Computed values

PET-MAD-S 1.6 (machine-learned potential) gives PbSn2ZnSe4 (P4mm) a cell volume per atom of 26.3 Å3/atom.
HSE06 predicts that NbRhNi2 (No. 123) has a cell volume per atom of 12.8 Å3/atom.
When Cs2NaSmCl6 (Fm-3m) at ambient pressure is measured, a = 10.834 Å (X-ray powder diffraction). PBEsol gives Cs2NaSmCl6 (No. 225) (8 GPa) a length of lattice vector a of 9.997 Å, a density of 4.334 g/cm^3, an avg. NN distance r_NN of 2.677 Å, a shortest center-to-vertex distance in the Cl coordination polyhedron of 2.451 Å, a largest Cl–ligand distance in the first coordination shell of 2.547 Å and a (V − V_0)/V_0 of -19.51 %.
HSE06 predicts that ordered Cs1.5K0.5AgAs (No. 6) has a calculated E_g^dir of 1.525 eV, a harmonic mean of the directional hole effective masses of 1.717 m₀, an isotropic shear modulus μ (Hill approximation) of 6.61 GPa, a Young's modulus (Voigt–Reuss–Hill average) of 17.54 GPa, a Hill-averaged Poisson ratio of 0.327 and an aggregate compressional wave velocity V_P of 2.363 km/s.
SevenNet-0 (machine-learned potential) gives GaAl3N3Sb (No. 156) (remark: doubtful: it includes the strain energy of another functional's geometry) a formation enthalpy of -0.88 eV per atom.
SevenNet-l3i5 (machine-learned potential) gives LaAg3Sb2 (No. 164) (remark: without LO-TO splitting) a highest Γ-point phonon frequency of 116 cm-1.
PBEsol predicts that Mg2PbHg4Te7 (No. 160) has a cell volume per atom of 35.7 Å3/atom.
TASK gives BaAgSbO4 (No. 112) an optical reflectance for 589 nm light of 6.563 %, a refractive index n (λ = 589 nm) of 1.689, an extinction coefficient k at 589 nm of 0.000, a refractive index n (λ = 193 nm) of 1.467 and an extinction coefficient k at 193 nm of 0.322.
mBEEF gives PbSn2MgTe4 (No. 25) (remark: doubtful: it includes the strain energy of another functional's geometry) a formation enthalpy of -0.41 eV per atom.
HSE06 predicts that CrV3P4 (No. 6) ((001) biaxial strain, ε = +2%) has a calculated E_g of 0.00 eV.
rVV10 predicts that GaBNAs (No. 35) has a lowest optical-branch frequency at the BZ center (negative for an imaginary mode) of -92.26 cm-1.
PBEsol predicts that CoPd5Ni6 (No. 25) has an average DOS within approximately ±0.4 eV of the Fermi level of 1.550 states/eV per atom, a spin polarisation of the electronic states near the Fermi level of -59.05 % and a maximum site-projected spin moment of 1.848 μ_B.
LDA gives Zr6RuRh (No. 139) (remark: doubtful: it includes the strain energy of another functional's geometry) a formation enthalpy of -0.34 eV per atom.
PBEsol predicts that Co2Al (No. 194) (lattice fixed to that of Pd2Al) has an average DOS within approximately ±0.2 eV of the Fermi level of 2.086 states/eV per atom, a spin polarisation of the electronic states near the Fermi level of -77.66 % and a maximum site-projected spin moment of 1.686 μ_B.
r2SCAN+rVV10 gives WNb3C2N2 (No. 156) a calculated E_g of 0.00 eV.
HSE06 gives RhPt2Cu4Ni (No. 139) ((001) biaxial strain, ε = -1.5%) a calculated E_g of 0.00 eV.